Computed values

formula; space group; theory; result; experimental value
Cu-Zn-Ga compound Cu2Zn8Ga; #12; r2SCAN; "width of the photon-energy range with hyperbolic dispersion 0.00 eV; mean ε2 over 800–2500 nm (interband only, no Drude term) 60"; -
Ca-Y-Zn compound Ca4YZn5; #123; r2SCAN; "nearest-neighbour Y–Zn distance 3.06 Å; nearest-neighbour Ca–Zn distance 3.15 Å"; -
NbPdP (niobium palladium phosphide); #62; r2SCAN; "imaginary part of the interband dielectric function at 0.5 eV 74; imaginary part of the interband dielectric function at 0.75 eV 48; imaginary part of the interband dielectric function at 1 eV 35; imaginary part of the interband dielectric function at 1.25 eV 28; imaginary part of the interband dielectric function at 1.5 eV 24; imaginary part of the interband dielectric function at 2 eV 20"; -
KSr2PuO5 (potassium strontium plutonium oxide); #71; r2SCAN; average electron effective mass 41.00 m0; -
MoAlB MAB phase; -; r2SCAN; incompressibility 225 GPa; bulk modulus 232.9 GPa (layered orthorhombic MoAlB, ceramic, 300 K, resonant ultrasound spectroscopy)
CrNbF6 (chromium niobium fluoride); #2; r2SCAN+U shifted to the HSE06 gap; "refractive index at 589 nm for light polarized at 42° to a 1.59; index of refraction at 589 nm for light polarized 43° from the c-axis 1.69; refractive index n for 589 nm light polarised nearly perpendicular to (010) 1.95"; -
CsCuAlF6 (cesium copper aluminum fluoride); #74; r2SCAN+U; "average Bader volume of Cs 35.3 Å^3; average Bader volume of Cu 8.7 Å^3; average Bader volume of Al 3.0 Å^3; average Bader volume of F 13.7 Å^3"; -
HfTiON2; #107; r2SCAN; "energy above the hull (EAH) 116 meV/atom; crystal binding energy relative to isolated atoms 6.97 eV per atom; crystallographic density Dx 5.73 g/cm^3; heat of formation with spin-orbit effects included -2.273 eV per atom"; -